Simulation summary

Calculations on FeB-type MnB with vdW-DF3-opt2 yield a lattice parameter a of 5.409 Å, a lattice parameter b of 2.969 Å and a unit-cell parameter c of 4.091 Å. Experiment gives it a = 5.563, b = 2.977, c = 4.147 Å (300 K, diffraction, on the paper's own axes).
Calculations on HoAu3 (#59) with hybrid DFT (HSE06) yield a lattice parameter a of 4.998 Å, a lattice parameter b of 6.172 Å and a unit-cell parameter c of 5.083 Å. Experiment gives it a = 4.966, b = 6.06, c = 5.086 Å (diffraction, on the paper's own axes).
With DFT (PBEsol), we obtain for Lu5Sn3 (#193) a lattice parameter a of 8.645 Å and a unit-cell parameter c of 6.270 Å.
Calculations on K3B6O10Cl (#160) with vdW-DF3-opt2 yield a lattice parameter a of 10.073 Å and a unit-cell parameter c of 8.824 Å. In the lab, K3B6O10Cl (R3m) shows a = 10.075, c = 8.864 Å (296 K, diffraction).
With DFT (PBE), we obtain for trigonal SrGe2 a lattice parameter a of 4.171 Å and a unit-cell parameter c of 5.182 Å. Experiment gives it a = 4.104, c = 5.165 Å (diffraction).
With vdW-DF3-opt2, we obtain for Eu3S4 (I-43d) a lattice parameter a of 8.483 Å. When it is measured, a = 8.527 Å (Th3P4 type).
With PBE+D3, we obtain for Na2In2GeSe6 (#9) a lattice parameter a of 12.758 Å, a lattice parameter b of 8.004 Å, a unit-cell parameter c of 12.794 Å and a lattice parameter β of 109.30 degrees.
With HSE06+D3, we obtain for CsCl-type TiFe a lattice parameter a of 3.008 Å. When it is measured, a = 2.975 Å (CsCl type).
With DFT (PBE), we obtain for pyrite-type RuS2 a lattice parameter a of 5.650 Å. Measurements on RuS2 (Pa-3) find a = 5.6 Å (pyrite, 298 K, X-ray diffraction).
Calculations on Sr(OH)2 (#62) with optB86b-vdW yield a lattice parameter a of 9.833 Å, a lattice parameter b of 3.901 Å and a unit-cell parameter c of 6.020 Å.
With optB86b-vdW, we obtain for B1 KBr a lattice parameter a of 6.560 Å. In the lab, it shows a = 6.58 Å (rock-salt, powder X-ray diffraction).
With MS2, we obtain for rock salt RbF (#225) a lattice parameter a of 5.627 Å. Experiment gives RbF (Fm-3m) a = 5.64 Å (cF8).